Computed values

| Crystal | Symmetry | System | Theory | Result | experimental value |
|---|---|---|---|---|---|
| orthorhombic intermetallic Y2Rh2Au | Cmmm, orthorhombic | compare: elements | RPBE | volume in RPBE 21.87 Å³ per atom; formation energy in RPBE -0.760 eV per atom | - |
| PtSbS | P213 | compare: mixture | RPBE | volume in RPBE 21.10 Å³ per atom; formation energy in RPBE -0.334 eV per atom | - |
| spinel Sn3N4 | - | compare: elements | RPBE | volume in RPBE 13.91 Å³ per atom; formation energy in RPBE 0.419 eV per atom | - |
| monoclinic zirconium nitride Zr4N3 | C2/m, monoclinic | compare: mixture | RPBE | volume in RPBE 14.15 Å³ per atom; formation energy in RPBE -1.382 eV per atom | - |
| cubic intermetallic MnFe3Co4 | Im-3m, cubic | compare: elements | RPBE | volume in RPBE 11.96 Å³ per atom; formation energy in RPBE -0.102 eV per atom; largest moment on an atom in RPBE 3.11 μB | - |
| fluorite-type In2Au | - | compare: elements | RPBE | volume in RPBE 25.97 Å³ per atom; formation energy in RPBE -0.239 eV per atom | volume = 22.91 Å³/atom (diffraction), formation enthalpy = -18 kcal/mol (298.15 K) |
| cubic cobalt phosphide CoP3 | Im-3, cubic | compare: elements | RPBE | volume in RPBE 14.66 Å³ per atom; formation energy in RPBE -0.458 eV per atom | volume = 14.33 Å³/atom (diffraction), formation enthalpy = -48.9 kcal/mol (298 K) |